compound & symmetry & case & theory & volume [Å³/atom] & lab value \\
\hline
tetragonal CdMn2O4Zn & I-4 & - & r2SCAN+U & 13.6 & - \\
Ag2MgTe2 & Fdd2 & - & r2SCAN+rVV10 & 27.5 & - \\
Sn2SbTe2 & R3m & - & r2SCAN & 32.9 & - \\
rhombohedral AgBiTe2 & R3m & - & r2SCAN & 33.5 & AgBiTe2 (P-3m1): volume = 29.89 Å³/atom (diffraction) \\
monoclinic CdCu2S2SiTe2 & C2 & - & r2SCAN & 23.2 & - \\
rhombohedral MgMnO2 & R-3m & - & r2SCAN+U & 10.2 & - \\
trigonal B6C6Li3Mg & P312 & - & r2SCAN & 8.6 & - \\
tetragonal B2MgTc2 & P4/mbm & - & r2SCAN & 10.6 & - \\
SmNiB4 & Cmmm & - & r2SCAN & 10.4 & - \\
orthorhombic B4O8Si & Pba2 & - & r2SCAN & 9.0 & - \\
CaFe2O4-type BaLa2O4 & - & - & PBE0 & 17.9 & - \\
hexagonal Al3Cu2 & P6_3/mmc & - & r2SCAN & 15.5 & - \\
orthorhombic BeHfTe & Cmcm & - & r2SCAN+rVV10 & 20.0 & - \\
MgAl3ZrN5 & R3m & - & r2SCAN & 11.0 & - \\
tetragonal AlBaSi & P4/nmm & ISPIN = 1 & rev-vdW-DF2 & 25.9 & - \\
orthorhombic CaFeO4Y & Cmc2_1 & - & r2SCAN+U & 12.4 & - \\
tetragonal F4InOTa & P4/mmm & - & HSE06 & 19.1 & - \\
hexagonal Co9Ge8Sn & P-6m2 & - & r2SCAN & 13.8 & - \\
orthorhombic AlIrOsSi3 & Aea2 & - & r2SCAN & 14.5 & - \\
hexagonal Ca2Hg11Pb5 & P-62m & - & r2SCAN & 27.0 & - \\
CaCu2Au3 & P6/mmm & - & PBEsol & 18.0 & - \\
HfSnS2 & P63/mmc & - & r2SCAN+rVV10 & 22.8 & - \\
Fe4Ga11Ge & P2/m & - & r2SCAN & 15.6 & - \\
hexagonal Al3C3Th & P6_3/mmc & - & r2SCAN & 13.2 & - \\
orthorhombic In4P2SeTe2 & Imm2 & - & r2SCAN+rVV10 & 29.9 & - \\
tetragonal Fe4Ni5 & I4/mmm & - & r2SCAN & 11.2 & - \\
monoclinic CuF7Ga2 & C2/c & - & r2SCAN+D4 & 12.3 & - \\
hexagonal BNa3O3 & P6_3/m & - & r2SCAN & 12.1 & BNa3O3 (P21/c): volume = 12.18 Å³/atom (diffraction) \\
Cs4HfSe4 & P-43n & - & r2SCAN+rVV10 & 42.1 & - \\
tetragonal Nb4O6Pb & P4/mmm & - & r2SCAN & 12.9 & - \\
triclinic O5SiV2 & P-1 & - & r2SCAN+U & 10.4 & - \\
orthorhombic Al2C5Li2N10Zn & C222_1 & - & B3LYP & 10.3 & - \\